1. BiCuMgK₃O₆ in C2: PBEsol mean atomic volume 13.6 Å3/atom
2. Ca₃AlGa₂Si₂NbO₁₄ in C2, +0.5% strain applied along the [100] axis: PET-MAD-S 1.6 (machine-learned potential) mean atomic volume 12.2 Å3/atom
3. AuLaO₃ in Ama2: SevenNet-l3i5 (machine-learned potential) mean atomic volume 15.5 Å3/atom; vs lab value: AuLaO3 (Pbcm): volume 15.02 Å³/atom (diffraction)
4. AuAlSe2 in I-42d: PET-OMAD-S (machine-learned potential) mean atomic volume 23.9 Å3/atom
5. Hf₂Ba₃O₇ in I4/mmm: WC mean atomic volume 15.6 Å3/atom
6. BeTe in F-43m, +1% uniaxial strain along [001]: PBEsol mean atomic volume 22.2 Å3/atom
7. Zn₂RuSc in I4/mmm: r2SCAN mean atomic volume 15.0 Å3/atom
8. Ga₂B₂AsBi₃ in C2: PBEsol mean atomic volume 23.2 Å3/atom